{"compound": "MgHfPtZn", "space_group": "F-43m, no. 216", "method": "BEEF-vdW", "remark": "without LO-TO splitting", "highest optical phonon frequency at Γ [cm⁻¹]": 254}
{"compound": "HfAu2Zn", "space_group": "P4/mmm, no. 123", "method": "HSE06 hybrid DFT", "remark": "doubtful: it includes the strain energy of another functional's geometry", "enthalpy of formation [eV/atom]": -0.37}
{"compound": "Sr2Pt2Al", "space_group": "Immm, no. 71", "system": "on the lattice of Sr2Pt2Sn", "method": "r2SCAN meta-GGA", "density of states within about 0.2 eV of the Fermi energy [states/eV per atom]": 0.423, "free-carrier plasma energy averaged over all directions [eV]": 4.097, "⟨ρλ⟩ (orientational average) [10⁻¹⁶ Ω m²]": 20.26}
{"compound": "Mg6HgSe3Te4", "space_group": "R3m, no. 160", "method": "r2SCAN meta-GGA", "orientationally averaged effective hole mass (harmonic average) [m_0]": 0.301}
{"compound": "Cd2Zn2S3Se", "space_group": "R3m", "method": "DD-r2SCANH", "theoretical band-gap energy [eV]": 2.67}
{"compound": "ordered TaSi0.5Ge0.5", "space_group": "Cmmm, no. 65", "method": "DFT (PBEsol)", "density of states within about 0.2 eV of the Fermi energy [states/eV per atom]": 0.424, "mean Fermi velocity ⟨v_F⟩ [10⁵ m/s]": 7.313, "polycrystalline shear modulus in the Voigt-Reuss-Hill approximation [GPa]": 82.28, "E_Hill [GPa]": 214.9, "Hill-averaged Poisson ratio": 0.306, "longitudinal sound speed in the polycrystalline material [km s⁻¹]": 4.939}
{"compound": "NiAs-type ScTe", "space_group": "P63/mmc", "system": "+1% uniaxial strain along [1-100]", "method": "HISS", "density of states within about 0.2 eV of the Fermi energy [states/eV per atom]": 0.443, "energy difference ΔE with respect to the unstrained lattice [meV per atom]": 0.519, "uniaxial stress σ (positive in tension) [GPa]": 0.696}
{"compound": "ZrSi2Ge", "space_group": "I4/mmm, no. 139", "method": "rev-vdW-DF2", "enthalpy of formation [eV/atom]": -0.20}
{"compound": "ordered Mg0.5Zn0.5O", "space_group": "R-3m, no. 166", "system": "+1.8% shear strain between [0001] and [11-20]", "experimental value": "Mg0.5Zn0.5O (alloy, P63mc): band gap 4.5 eV (film)", "method": "RS-DDH", "theoretical minimum direct band gap [eV]": 5.510}
{"compound": "Cu2HgSiSe4", "space_group": "I-42m, no. 121", "method": "HSE06 hybrid DFT", "softest optical mode frequency at q = 0 (negative if unstable) [cm⁻¹]": 38.08}
{"compound": "ordered In0.2Ga0.8As0.4P0.6", "space_group": "R3m, no. 160", "method": "DFT-LDA", "theoretical band-gap energy [eV]": 0.62}
{"compound": "TaRu5Si4", "space_group": "P4/mmm", "system": "at 4 GPa", "method": "DFT (PBEsol)", "volume [Å^3/atom]": 12.7}